Computed values

[HSE06] Na2BaSnCl6 in R3, on the lattice of Na2SrSnCl6: calculated smallest direct gap = 4.747 eV
[r²SCAN] trigonal CrInCaF₆ in P312: bulk modulus = 33 GPa
[WC] rhombohedral lanthanum chromite (remark: not the ground state): magnetic moment = 0.60 μB/atom
[v2-sregTM] orthorhombic NiMo in Pmma, on the lattice of MoPt: density of states within about 0.2 eV of the Fermi level = 1.058 states/eV per atom, mean Fermi velocity = 2.780 10⁵ m/s
[HISS+SOC] tetragonal Zn₂Ir₂La in I4/mmm: density of states within about 0.2 eV of the Fermi level = 0.331 states/eV per atom
[r²SCAN] tetragonal Hf₂SrRa₂O₇ in I4/mmm (remark: without LO-TO splitting): highest zone-center phonon = 745 cm-1
[HSE06] tetragonal Ga₂CoNb in P4/mmm, -3% uniaxial strain along [100]: calculated band gap = 0.00 eV
[r2SCAN50] post-perovskite MgGeO3 in Cmcm, +1.5% uniaxial strain along [010]: calculated smallest direct gap = 8.269 eV [lab value: unstrained MgGeO3 (Pbca): optical gap = 5.68 eV (polycrystal, 295 K, diffuse reflectance)]
[vdW-DF2] BiNbO4 in C2, on the lattice of BiVO4: onset of strong absorption (10 per μm) = 4.412 eV, reflectance at 589 nm = 15.52 %, refractive index at 589 nm = 2.300, extinction coefficient at 589 nm = 0.000, refractive index at 193 nm = 2.373, extinction coefficient at 193 nm = 1.291
[rVV10] tetragonal SnAg₂MgS₄ in P4̄2m: shear modulus (Hill average) = 13.78 GPa, Young's modulus (Hill average) = 38.10 GPa, elastic constant C11 = 63.23 GPa, elastic constant C12 = 49.26 GPa, elastic constant C13 = 48.42 GPa
[LAK] wurtzite magnesium telluride, +3% biaxial strain in the (0001) plane: energy relative to the unstrained cell = 13.08 meV/atom, mean in-plane stress, positive in tension = 1.954 GPa
[r²SCAN] tetragonal TaTlRb₂Se₄ in I4̄2m: lowest optical phonon at the zone centre (negative if imaginary) = 36.35 cm⁻¹, mean electronic relative permittivity = 4.617, long-wavelength refractive index (mean over directions) = 2.149, birefringence (extraordinary less ordinary index) = 0.371